crystal & symmetry & case & measured & theory & remark & result \\
\hline
triclinic C$_{7}$H$_{3}$ClN$_{2}$O$_{2}$ & P$\bar{1}$, triclinic & at p = 3 GPa & - & rVV10 & - & calculated smallest direct gap 2.331 eV \\
monoclinic C$_{6}$H$_{6}$Se$_{4}$ & P2$_{1}$, monoclinic & at p = 0.5 GPa & - & DD-r²SCANH+SOC & - & calculated smallest direct gap 2.241 eV \\
monoclinic ordered Cd$_{0.25}$Hg$_{0.25}$Zn$_{0.5}$Te & Cm, monoclinic & (001) plane strained biaxially by +0.5% & - & LDA & doubtful: the gap is so narrow that the bands may be crossed or inverted & calculated smallest direct gap 0.099 eV \\
CuAgGeS3 & Cm & -2.25% biaxial strain in the (001) plane & - & r2SCAN & doubtful: the gap is so narrow that the bands may be crossed or inverted & calculated smallest direct gap 0.072 eV \\
monoclinic GaAl$_{5}$P$_{4}$As$_{2}$ & Cm, monoclinic & - & - & r²SCAN+rVV10 & - & calculated smallest direct gap 1.903 eV \\
orthorhombic AuNCO & Cmcm, orthorhombic & at p = 8 GPa & - & GLLB-SC & - & calculated smallest direct gap 2.129 eV \\
alpha-V$_{2}$O$_{5}$ & Pmmn, orthorhombic & under +2.25% shear between [010] and [001] & unstrained V2O5 (Pmmn): smallest direct gap = 2.3 eV (powder, diffuse reflectance) & revPBE0 & - & calculated smallest direct gap 4.348 eV \\
HgZn3S4 & P3m1 & -1% biaxial strain in the (0001) plane & - & GW (G0W0@r²SCAN) & - & calculated smallest direct gap 1.885 eV \\
wurtzite CdO & P63mc & +2% uniaxial strain along [11-20] & unstrained CdO (rocksalt, Fm-3m): smallest direct gap = 2.35 eV (direct optical gap) & HSE06 & - & calculated smallest direct gap 1.106 eV \\
rhombohedral HgIn$_{4}$P$_{4}$Te & R3m, rhombohedral & - & - & HSEsol & - & calculated smallest direct gap 0.234 eV \\
lithium niobate-type MgTiO$_{3}$ & - & uniaxially strained by +2.25% along [1$\bar{1}$00], zero transverse strain & unstrained MgTiO3 (geikielite, R-3): band gap = 3.7 eV & DD-RSH-CAM & - & calculated smallest direct gap 6.811 eV \\
tetragonal MgHg$_{2}$Pb$_{2}$Se$_{5}$ & I$\bar{4}$m2, tetragonal & - & - & TPSSh & - & calculated smallest direct gap 1.380 eV \\
tetragonal Mg$_{2}$AgAlTe$_{4}$ & I$\bar{4}$2m, tetragonal & (100) plane strained biaxially by -1.5% & - & evGW@r²SCAN & - & calculated smallest direct gap 3.313 eV \\
tetragonal Pb$_{3}$Ti$_{2}$O$_{5}$F$_{4}$ & I4/mmm, tetragonal & - & - & rSCAN & - & calculated smallest direct gap 2.550 eV \\
C6H5I2N & P212121 & - & - & r²SCAN+D3(BJ)-ATM & - & calculated smallest direct gap 3.038 eV \\
monoclinic CaAg$_{2}$GeS$_{3}$Se & P2$_{1}$, monoclinic & - & - & B1WC & - & calculated smallest direct gap 2.304 eV \\
CsZnCdBO3Cl2 & R3 & - & - & PBEsol & - & calculated smallest direct gap 3.699 eV \\
trigonal ordered Ga$_{2.5}$Al$_{0.5}$BN$_{4}$ & P3m1, trigonal & at p = 3 GPa & - & r²SCANh & - & calculated smallest direct gap 3.805 eV \\
hexagonal CsPbSiO$_{3}$F & P$\bar{6}$m2, hexagonal & in the CsPbCO$_{3}$F lattice & - & evGW0@r²SCAN & - & calculated smallest direct gap 5.623 eV \\
zircon-type ScVO$_{4}$ & - & -3.6% uniaxial deformation along [001] & unstrained ScVO4 (I41/amd): optical gap = 3.49 eV (77 K, lowest band of the luminescence excitation spectrum) & AM05 & - & calculated smallest direct gap 2.820 eV \\
BaAl2ZrO6 & R32 & at 6 GPa & - & r2SCAN & - & calculated smallest direct gap 3.488 eV \\
gittinsite (CaZrSi$_{2}$O$_{7}$) & - & - & - & HSE06 & - & calculated smallest direct gap 6.652 eV \\
orthorhombic ZrSeTe & I2$_{1}$2$_{1}$2$_{1}$, orthorhombic & +0.5% uniaxial deformation along [010] & - & HSE06 & - & calculated smallest direct gap 2.134 eV; median energy of the optical transitions 4.676 eV; energy relative to the unstrained cell 0.022 meV/atom; uniaxial stress, positive in tension 0.060 GPa \\
monoclinic C$_{2}$Br$_{6}$Zn & P2$_{1}$/c, monoclinic & at p = 2 GPa & - & HLE17 & - & calculated smallest direct gap 2.931 eV \\